Computed values

Crystal & Symmetry & System & Functional & Remark & Formation energy per atom [eV/atom] & expt. \\
\hline
TaNbW2S4Se4 & Pm, no. 6 & SL with (m, n) = (1, 1) & rev-vdW-DF2 & doubtful: it includes the strain energy of another functional's geometry & -0.88 & - \\
defect chalcopyrite HgAl2S4 & - & - & DFT-PBE & doubtful: it includes the strain energy of another functional's geometry & -0.83 & - \\
Sc2GaAlO6 & R3, no. 146 & - & DFT-PBE & - & -2.91 & - \\
heazlewoodite (trinickel disulphide) & - & - & DFT-PBEsol & - & -0.47 & formation enthalpy -200 kJ/mol, or -0.42 eV/atom (298 K, thermochemical tables) \\
tungsten(IV) sulfide & - & sheet & DFT-r2SCAN & doubtful: it includes the strain energy of another functional's geometry & -0.93 & - \\
ZnCNi3 & Pm-3m, no. 221 & - & DFT-PBEsol & - & -0.09 & - \\
FeNiB2 & Pmn2_1, no. 31 & - & DFT (LDA) & doubtful: it includes the strain energy of another functional's geometry & -0.46 & - \\
NiCu & P-3m1, no. 164 & - & DFT-PBEsol & doubtful: it includes the strain energy of another functional's geometry & 0.05 & - \\
SnSSe & I2_12_12_1, no. 24 & - & DFT-PBE & - & -0.31 & - \\
CoNiSSe & P3m1 & 3 + 3 superlattice & MACE-MPA-0 (machine-learned potential) & - & -0.22 & - \\
Pt3PdSi2Ge2 & Pm & 1 + 1 superlattice & AM05 & doubtful: it includes the strain energy of another functional's geometry & -0.56 & - \\
SnPb3Se4 & R3m, no. 160 & - & DFT-PBEsol & - & -0.51 & - \\
TiVSiGe & Pmmn, no. 59 & SL with (m, n) = (1, 1) & DFT-PBEsol & - & -0.42 & - \\
YScAlInN4 & Cm, no. 8 & SL with (m, n) = (1, 1) & MACE-MPA-0 (machine-learned potential) & - & -1.05 & - \\
GdYO3 & P3m1, no. 156 & - & DFT-PBEsol & - & -3.60 & - \\
Li2TaSbS6 & R3, no. 146 & SL with (m, n) = (2, 2) & DFT-PBEsol & - & -0.69 & - \\
BiSbSe3 & - & sheet & DFT (LDA) & doubtful: it includes the strain energy of another functional's geometry & -0.25 & - \\
MoWRu4Co2 & P-6m2, no. 187 & SL with (m, n) = (2, 2) & DFT-PBE & - & 0.14 & - \\
HCdOBr & P63mc & - & DFT-PBEsol & - & -1.07 & - \\
AlGaSb2 & P-4m2, no. 115 & - & revPBE+D3(BJ) & doubtful: it includes the strain energy of another functional's geometry & -0.05 & - \\
HfZrW2N4 & P-6m2, no. 187 & SL with (m, n) = (1, 1) & MACE-MPA-0 (machine-learned potential) & - & -0.77 & - \\
ZrWGe2Si2 & Amm2, no. 38 & - & DFT-PBE & - & -0.21 & - \\
CuGaSeS & P-4, no. 81 & SL with (m, n) = (2, 2) & PET-OMAD-S (machine-learned potential) & - & -0.53 & - \\
MnFeNi2Ge2 & P-3m1 & 1 + 1 superlattice & PET-OMat-S (machine-learned potential) & - & -0.20 & - \\